First-principles data

Rb3NbS4 (I-42m, no. 121) by PBE → V/N 41.3 Å³/atom
GeBiGaSe4 (I-4m2, no. 119) by PBE → V/N 25.5 Å³/atom
In2CS (P3m1, no. 156) by PBEsol → V/N 20.6 Å³/atom
CaCu5-type SrCu5 (P6/mmm) by PBEsol → V/N 15.2 Å³/atom [measured: volume = 16.21 Å³/atom (diffraction)]
magnesium metasilicate (Cm, no. 8), at 2.5 GPa by r2SCAN → V/N 9.6 Å³/atom [measured: MgSiO3 (Pbca) at ambient pressure: volume = 10.41 Å³/atom (diffraction)]
Mg2Cu3O5 (Imm2) by PBEsol → V/N 11.4 Å³/atom
Mg3Zn3SSe5 (Cm, no. 8) by LDA → V/N 23.4 Å³/atom
rhombohedral Sb (R-3m), +1% uniaxial strain along [11-20] by PBEsol → V/N 29.6 Å³/atom [measured: unstrained Sb (R-3m): volume = 30.20 Å³/atom (diffraction)]
FeNi4 (C2/m, no. 12), +0.8% uniaxial strain along [100] by EAM (force field) → V/N 10.7 Å³/atom
TiSiO4 (Pmma) by PET-OMAD-S (machine-learned potential) → V/N 20.4 Å³/atom
Cd3ZnTe2Se2 (Amm2, no. 38) by PET-OMAD-S+D3(BJ) (machine-learned potential) → V/N 28.5 Å³/atom
SiGe (P-3m1, no. 164), -2.4% biaxial strain in the (0001) plane by Tersoff (force field) → V/N 20.5 Å³/atom
TaSi5C6 (P3m1, no. 156) by GFN1-xTB (tight binding) → V/N 11.7 Å³/atom
ErCoTl4 (Cmcm) by PBE → V/N 25.0 Å³/atom
CoCu3Al4 (P3m1, no. 156) by PBEsol → V/N 13.3 Å³/atom
MgCdSn2O4 (Amm2, no. 38) by PBE → V/N 15.7 Å³/atom
GeSi5N8 (Pm, no. 6), +0.75% biaxial strain in the (001) plane by PET-OMat-S (machine-learned potential) → V/N 11.1 Å³/atom
Rb2KNiF5 (P4/mbm, no. 127) by PBE+U → V/N 19.9 Å³/atom
Cd3AlGaSnO8 (Cm) by PBE → V/N 13.1 Å³/atom
Ag2GaAlS4 (Ama2) by PBEsol → V/N 21.0 Å³/atom
HfZrTiSiO8 (I-4m2, no. 119), -0.8% biaxial strain in the (001) plane by PBE → V/N 11.7 Å³/atom
Sc3AlO6 (Cm), -0.8% uniaxial strain along [010] by PET-OMAD-S (machine-learned potential) → V/N 11.1 Å³/atom
FeNiB2 (Cm) by PBEsol → V/N 7.7 Å³/atom
Zr3C2N (P-31m) by PET-OMat-S (machine-learned potential) → V/N 12.8 Å³/atom